Calculated properties

[r2SCAN] FeCoPt₂ (space group I4/mmm): maximum magnetic moment on an individual atom = 3.38 μ_B, magnetization = 1.28 T, abs(P(EF)) = 34 %, energy of the lowest non-ferromagnetic order relative to the ferromagnetic state = 22 meV per magnetic atom
[r2SCAN] Ba2ZnZrS5 (space group Pnma): heat of formation = -1.89 eV/atom
[r2SCAN] VPO₅ (space group P3m1), non-spin-polarized: volume per atom = 14.6 Å3/atom; vs observed: VPO5 (Pnma): volume = 11.87 Å³/atom (diffraction)
[PBEsol+DMFT at 600 K] spinel Ni₂GeO₄: proportion of states on the magnetic ions at that gap's poorer edge = 0.00 %
[r2SCAN] (21̄1̄3) Ba₂Sr₂MnFeTaWO₁₂ surface (space group R3): γ_surf = 1.05 J/m²
[r2SCAN] BaSnVN₃ (space group P2₁/c): volume per atom = 17.6 Å3/atom
[r2SCAN] TaOsIr (space group Pnma): modulus of elasticity in shear = 163 GPa, Young's modulus of elasticity = 418 GPa
[r²SCAN+rVV10] CuCo₂Se₃ (space group R3m): maximum magnetic moment on an individual atom = 2.22 μ_B, magnetization = 0.00 T
[r2SCAN] Ni7B (space group P4/mbm): heat of formation = -0.08 eV/atom
[r2SCAN] (021) La₃Ni₄ surface (space group Cmcm), non-spin-polarized: work function Φ = 2.65 eV
[r²SCAN+rVV10] Sr₂HfS₄ (space group P2₁/c): magnetization M = 0.00 Bohr magnetons per atom
[HSE06] Ba₅P₂F₄ (space group P3m1): calculated smallest direct gap = 1.69 eV, bandgap calculated with spin–orbit coupling (SOC) = 1.69 eV
[r2SCAN] VCr₃Ni₃ (space group P2₁/m): volume per atom = 11.7 Å3/atom
[r2SCAN] ZrNF (space group F4̄3m): theoretical density = 5.94 g/cm³, energy above the convex hull of competing phases = 232 meV per atom, cohesive energy Ec = 6.39 eV/atom
[r²SCAN+rVV10] VSb₂Te₄ (space group R3̄m) (remark: the magnetic order is undecided): magnetization M = 0.43 Bohr magnetons per atom
[r2SCAN] Cr₄MnFe₂ (space group I4/mmm): volume per atom = 12.9 Å3/atom
[r2SCAN] (331) AgInS₂ surface (space group Fd3̄m) (remark: may be polar): γ_surf = 0.58 J/m²
[r²SCAN+U] LiZn₂CoMn₂O₈ (space group Cmc2₁): ΔV/V0 on Li insertion (V0 = volume of the Li-free host) = 3.4 %, average voltage for full Li extraction = 4.09 V, average lithium binding energy = 4.09 eV, energy of the fully Li-extracted structure relative to competing phases = 52 meV per atom, largest strain induced by complete lithium deinsertion = 2.9 %
[r²SCAN+rVV10] Mg₂SnMoSe₆ (space group P1̄): heat of formation = -0.87 eV/atom
[r2SCAN] K₂CoO₃ (space group C2/m): modulus of elasticity in shear = 20 GPa, Young's modulus of elasticity = 51 GPa
[r²SCAN+U+rVV10] spinel Cu2GeO4 (space group I41/amd): heat of formation = -1.27 eV/atom
[r2SCAN] (101̄1) O3-NaCoO₂ surface (space group R3̄m), non-spin-polarized: γ_surf = 1.61 J/m²
[r²SCAN+rVV10] Bi₂ZrO₅ (space group P4̄): magnetization M = 0.00 Bohr magnetons per atom
[diffusion Monte Carlo on cohesion (with LDA's fixed nodes)] wurtzite-derived Zn₂PN₃: DMC cohesive energy = 4.01 eV/atom